Computed values

* BaPbAs (space group P2<sub>1</sub>/m, #11), in the BaSbAs lattice: hybrid DFT (HSE06) calculated band gap 0.00 eV
* CaMg<sub>2</sub>Hf<sub>9</sub>N<sub>3</sub> (space group P-3m1, #164): DFT (PBEsol) density of states within about 0.4 eV of the Fermi level 0.604 states/eV per atom
* FeIr<sub>2</sub>Ge (space group Fm-3m, #225): AM05 (remark: doubtful: it includes the strain energy of another functional's geometry) energy of formation 0.01 eV per atom
* FeCo<sub>5</sub>Al<sub>4</sub> (space group P4/mmm, #123), 5 GPa: DFT (r2SCAN) volume 11.1 Å³ per atom
* Al<sub>2</sub>TeSe (space group P6<sub>3</sub>mc, #186): rev-vdW-DF2 mean electron mass 0.43 electron masses
* C<sub>4</sub>H<sub>7</sub>I<sub>2</sub>NS<sub>2</sub> (space group Cc, #9), 5 GPa: HSE06+D3(BJ) (remark: doubtful) mean electron mass 3.06 electron masses
* Nb<sub>5</sub>Se<sub>4</sub> (space group I4/m, #87), under biaxial strain of +2% in the (110) plane: DFT (PBEsol) volume 18.8 Å³ per atom
* LiCoC<sub>4</sub>O<sub>4</sub> (space group P-43m, #215), 2 GPa: hybrid DFT (HSE06) volume 16.4 Å³ per atom
* Ga<sub>6</sub>AlP<sub>3</sub>As<sub>4</sub> (space group Imm2, #44): DFT (PBEsol) energy of formation -0.36 eV per atom
* HgCd<sub>3</sub>Se<sub>4</sub> (space group R3m, #160): PET-MAD-S 1.6 (machine-learned potential) volume 29.1 Å³ per atom
* VCo (space group P4/nmm): DFT (r2SCAN) density of states within about 0.2 eV of the Fermi level 0.902 states/eV per atom, mean Fermi velocity 2.575 10⁵ m/s, spin polarisation near the Fermi level -18.28 %, largest spin moment on one atom 1.555 μB
* 8H-zinc(II) sulfide, initial space group P63mc: DFT (PBEsol) volume 19.2 Å³ per atom [measured: volume 19.71 Å³/atom (8-layer polytype, diffraction)]
* AuCu<sub>2</sub>GaS<sub>4</sub> (space group I-42m, #121): DFT (r2SCAN) reflectance at 589 nm 2.292 %, refractive index at 589 nm 1.131, extinction coefficient at 589 nm 0.298, refractive index at 193 nm 2.116, extinction coefficient at 193 nm 1.451
* MgSn<sub>5</sub>Se<sub>6</sub> (space group C2/m, #12), +5.4% [100]/[010] shear strain: DFT (r2SCAN) energy relative to the unstrained cell 5.305 meV/atom, shear stress 1.197 GPa
* Mg<sub>3</sub>ScTe<sub>4</sub> (space group Cmmm, #65): OFR2 density of states within about 0.2 eV of the Fermi level 0.532 states/eV per atom
* Mg<sub>3</sub>TeSe<sub>2</sub> (space group Immm, #71), under biaxial strain of -2% in the (010) plane: hybrid DFT (HSE06) lattice constant a 3.885 Å, lattice constant b 5.707 Å, lattice constant c 11.69 Å, density 4.593 g/cm³, mean distance to the nearest neighbour 2.697 Å, shortest distance from Se to its first shell of neighbours 2.648 Å
* ScTa<sub>5</sub> (space group Cmmm, #65), 1 GPa: DFT (r2SCAN) calculated band gap 0.00 eV
* Mn<sub>2</sub>Pd<sub>4</sub>InP (space group R-3m, #166): DFT (PBEsol) volume 14.8 Å³ per atom
* MnFe<sub>2</sub> (space group Cmcm, #63): MS-PBEl (remark: doubtful: it includes the strain energy of another functional's geometry) energy of formation 0.26 eV per atom
* Gd<sub>2</sub>NBi (space group P4/nmm, #129): MS0 density of states within about 0.2 eV of the Fermi level 0.088 states/eV per atom, spin polarisation near the Fermi level 75.80 %, largest spin moment on one atom 6.887 μB
* TlCuTiSe<sub>3</sub> (space group P2<sub>1</sub>/m, #11): hybrid DFT (HSE06) volume 23.2 Å³ per atom
* CsSrH<sub>3</sub> (space group Pm-3m, #221), +1% [001] uniaxial strain: DFT (PBEsol) volume 22.3 Å³ per atom
* Zr<sub>2</sub>IrCo (space group R-3m, #166): HSE12s calculated band gap 0.00 eV
* CH<sub>2</sub>ClI (space group Pna2<sub>1</sub>, #33): r²SCAN+D3(BJ) calculated band gap 3.77 eV
* MgCd<sub>3</sub>S<sub>2</sub>TeSe (space group Pm, #6): hybrid DFT (HSE06) calculated band gap 1.55 eV
* VNiGe (space group P-6m2, #187): DFT (PBEsol) volume 12.5 Å³ per atom
* vanadium ditelluride (space group P6<sub>3</sub>mc, #186), 1 GPa: PBEsol+DMFT largest lasting moment of a d shell in the paramagnet 0.876 μB, largest instantaneous moment of a d shell 2.101 μB, mass enhancement of the quasiparticles 1.813
* BaCa<sub>2</sub>Al (space group Cmcm, #63): DFT (r2SCAN) density of states within about 0.2 eV of the Fermi level 0.963 states/eV per atom, shear modulus (Hill average) 10.89 GPa, Young's modulus (Hill average) 27.67 GPa, Poisson's ratio (Hill average) 0.270, longitudinal speed of sound in a polycrystal 3.702 km/s, transverse speed of sound in a polycrystal 2.078 km/s
* Hf<sub>4</sub>MoN<sub>4</sub> (space group I4/m, #87): DFT (r2SCAN) density 12.96 g/cm³, mean distance to the nearest neighbour 2.203 Å, lattice constant a 7.005 Å, lattice constant c 4.521 Å, mean distance from the Mo site to its 4 nearest neighbours 2.255 Å
* PbCd<sub>3</sub>S<sub>3</sub>Te (space group R3m, #160): MACE-MPA-0 (machine-learned potential) (remark: without LO-TO splitting) top optical phonon 247 cm⁻¹
* Ti6MnCo (space group I4/mmm): SevenNet-0 (machine-learned potential) shear modulus (Hill average) 25.16 GPa, Young's modulus (Hill average) 70.21 GPa, elastic constant C11 161.7 GPa, elastic constant C12 111.2 GPa, elastic constant C13 104.7 GPa, elastic constant C33 104.3 GPa
* Nb<sub>3</sub>Ru<sub>4</sub>In (space group R-3m, #166): MACE-MPA-0 (machine-learned potential) bulk modulus 197 GPa